compound & space group & case & method & remark & result & expt. \\
\hline
In2Ge2O7 & Fd-3m & +1% biaxial strain in the (110) plane & DFT-PBE & - & energy relative to the unstrained cell 1.978 meV/atom; mean in-plane stress, positive in tension 2.825 GPa & - \\
Al$_2$InScO$_6$ & P$\bar{3}$m1 & - & DFT (LDA) & - & hole mass (harmonic mean over directions) 1.573 m_e & - \\
antiperovskite Ca3BiN & Pm-3m & on the lattice of Ca3AuN & SevenNet-l3i5 (machine-learned potential) & - & bulk modulus 67 GPa & - \\
MnP-type IrSi & Pnma & - & DFT-r2SCAN & - & density of states within about 0.2 eV of the Fermi level 0.341 states/eV per atom & - \\
FeCo2Cu & P4/mmm & - & PET-OMat-S (machine-learned potential) & - & lowest optical phonon at the zone centre (negative if imaginary) 175.1 cm⁻¹ & - \\
In$_9$Ni$_4$Dy$_{11}$ & Cmmm & - & DFT-PBE & - & formation energy -0.54 eV/atom & - \\
γ-silicon nitride & Fd$\bar{3}$m & - & WC & - & mean electron effective mass 0.38 m_e & Si3N4 (amorphous): electron mass = 0.5 m_e (film, approximate value) \\
PbLa$_2$Li$_2$Si$_2$ & Cmc2$_1$ & - & DFT-PBEsol & - & formation energy -0.53 eV/atom & - \\
NiCoFe$_2$ & I$\bar{4}$m2 & +2.4% uniaxial strain along [110] & PET-OMat-S (machine-learned potential) & - & volume 11.4 Å³/atom & - \\
SnHfSr$_2$O$_6$ & I4/m & - & DFT-PBEsol & - & lattice constant a 5.698 Å; lattice constant c 8.221 Å; density 7.073 g/cm³; mean distance to the nearest neighbour 2.164 Å; shortest distance from O to its first shell of neighbours 2.052 Å; longest distance from O to its first shell of neighbours 2.060 Å & - \\
monoclinic yttrium oxide & - & - & DFT-PBE & - & shear modulus (Hill average) 63.00 GPa; Young's modulus (Hill average) 164.7 GPa; energy relative to the Ia-3 structure 48.14 meV/atom; Poisson's ratio (Hill average) 0.307; longitudinal speed of sound in a polycrystal 6.496 km/s & Y2O3 (Ia-3): shear modulus = 67 GPa, Young's modulus = 179.8 GPa (polycrystal, 99.7% dense, ultrasonic), Poisson's ratio = 0.295 (293 K), longitudinal speed of sound = 6.876 km/s (polycrystal, 99.99% dense, ultrasonic pulse-echo) \\
InSc$_2$N$_3$ & P$\bar{3}$m1 & - & DFT-PBE & without LO-TO splitting & highest zone-center phonon frequency 601 cm-1 & - \\